Computed values

At the PBE level, D022 NbAl3 shows a volume per atom of 16.0 Å³/atom.

At the LDA (VWN) level, Mg5Hg in P2/m shows an electronic DOS in a window of about ±0.4 eV centered on the Fermi energy of 0.359 states/eV per atom.

According to PBEsol, TiBiFe2O6 in R3 (+2% equibiaxial strain in (0001)) has an a-axis length of 5.375 Å, a lattice constant c of 13.71 Å, a theoretical density of 6.747 g cm⁻³, an avg. NN distance rNN of 2.000 Å, a minimum distance from Ti to its nearest neighbors of 1.952 Å and a longest Ti bond length in the first coordination shell of 2.053 Å.

According to PET-MAD-S 1.6 (machine-learned potential), YInB2N4 in Pmmm (remark: without LO-TO splitting) has a highest Γ-point phonon frequency of 746 cm^-1.

At the PBE level, ZnTe ([110] axis strained uniaxially by +3%) shows a calculated band gap Eg of 0.95 eV. When unstrained ZnTe (cubic, F-43m) is measured, the band gap is 2.2 eV (298 K).

At the PET-OMat-S (machine-learned potential) level, Co9Mn5 in P3m1 shows a stiffness matrix element C44 of 103.6 GPa.

According to PBE, TlAlH4 in I4/mcm (+4.5% equibiaxial strain in (001)) has a lattice strain perpendicular to the (001) planes of -3.576 %.

According to PET-OMAD-S (machine-learned potential), VNbC2 in P4/mmm (with the lattice vectors of ZrNbC2) has an incompressibility of 150 GPa.

At the LDA level, BVCSi in R3m shows an electronic DOS in a window of about ±0.2 eV centered on the Fermi energy of 0.450 states/eV per atom and a mean Fermi speed of 3.303 10⁵ m/s.

According to SevenNet-l3i5 (machine-learned potential), K2TaBiO6 in Amm2 (remark: without LO-TO splitting) has a highest Γ-point phonon frequency of 714 cm^-1.

According to AM05, ordered Zr0.5Hf0.5O2 in P-4m2 (-2% equibiaxial strain in (001)) has a calculated smallest valence-to-conduction band gap at the same k-point of 4.482 eV.

At the PBE+D3(BJ) level, ordered W0.5Mo0.5SSe in P-6m2 (+3% equibiaxial strain in (0001)) shows a lattice strain perpendicular to the (0001) planes of -1.032 %.

According to r2SCAN, Si4C3Ge in Amm2 ([001] axis strained uniaxially by -1%) has an a-axis length of 3.214 Å, a lattice constant b of 6.683 Å, a lattice constant c of 9.345 Å, a theoretical density of 3.656 g cm⁻³, an avg. NN distance rNN of 1.955 Å and a minimum distance from Ge to its nearest neighbors of 2.212 Å.

According to r2SCAN+rVV10, SnBr2 in Pnma has a volume per atom of 30.6 Å³/atom.

According to LDA, RuIr2NbO8 in Cmm2 ([001] axis strained uniaxially by +1.6%) has a total magnetic moment per atom of 0.00 μ_B/atom.

According to PBE, Pb2TaSnO6 in P4/mmm (P = 2.5 GPa) has an a-axis length of 4.101 Å, a lattice constant c of 8.264 Å, a theoretical density of 9.677 g cm⁻³, an avg. NN distance rNN of 2.189 Å and a Pb-site bond length averaged over the 12 nearest neighbours of 2.909 Å.

According to LDA, Al3PAs2 in P3m1 has a calculated band gap Eg of 1.36 eV.

According to MACE-MPA-0 (machine-learned potential), famatinite (Cu3SbS4) has a volume per atom of 19.9 Å³/atom. Experimentally, it has a volume of 19.55 Å³/atom (diffraction).

At the PBEsol level, WNi2Al in Fm-3m (P = 12 GPa) shows an electronic DOS in a window of about ±0.2 eV centered on the Fermi energy of 0.616 states/eV per atom.

At the PBEsol level, YAlO3 in Imma shows a volume per atom of 10.1 Å³/atom. Measurements on YAlO3 (P63/mmc) find a volume of 12.34 Å³/atom (diffraction).

At the PBEsol level, Ca2TiCoO6 in P4/mmm shows a theoretical density of 4.436 g cm⁻³, an avg. NN distance rNN of 2.012 Å, an a-axis length of 5.285 Å, a lattice constant c of 3.792 Å and a Co-site bond length averaged over the 6 nearest neighbours of 1.851 Å.

According to PBE, tetragonal BaTiO3 in P4mm (+1.5% equibiaxial strain in (100)) has an ε∞ (isotropic average) of 6.029 and a polarization-averaged long-wavelength refractive index of 2.455. Experiment gives unstrained BaTiO3 (P4mm) an electronic permittivity of 5.76 (approximate, square of visible refractive index 2.4). Experiment gives unstrained BaTiO3 (perovskite, P4mm) a refractive index of 2.4.

According to PBE, Li2HfO3 in C2/m (+3% biaxial strain in (001), no Poisson relaxation) has a strain-induced change in total energy of 19.06 meV/atom and an average in-plane stress (tensile positive) of 8.547 GPa.

At the MACE-MPA-0 (machine-learned potential) level, Bi2O3 in P-421c shows a volume per atom of 19.0 Å³/atom. In the lab, it shows a volume of 16.88 Å³/atom (diffraction).

At the GFN1-xTB (tight binding) level, h-BN ([11-20] axis strained uniaxially by +2%) (remark: doubtful) shows a hole effective mass mh* harmonically averaged over directions of 1.270 m_e.

At the MACE-MPA-0 (machine-learned potential) level, ordered PbZr0.5Ti0.5O3 in Pmm2 (-1% equibiaxial strain in (100)) (remark: doubtful: it relaxed to a cell whose proportions differ from the given one's by over 8%) shows a strain-induced change in total energy of 1.077 meV/atom and an average in-plane stress (tensile positive) of -1.198 GPa.

At the LAK level, WReSeTe3 in Pm shows an electronic DOS in a window of about ±0.4 eV centered on the Fermi energy of 0.317 states/eV per atom.

At the GFN1-xTB (tight binding) level, ordered Al0.5Ga0.5P in P3m1 shows a volume per atom of 21.9 Å³/atom.

At the r2SCAN level, InGa4P4Sb in R3m (+0.5% uniaxial strain along [0001]) shows a strain-induced change in total energy of 0.253 meV/atom and a uniaxial stress (+ tensile, − compressive) of 0.729 GPa.

According to revTPSS, AuGaSTe in R3m has a calculated band gap Eg of 0.00 eV.

At the r2SCAN+rVV10 level, Ta8Nb2Si5 in C2/m shows a volume per atom of 17.4 Å³/atom.

At the PBEsol level, LiYCu4 in F-43m shows a calculated band gap Eg of 0.00 eV.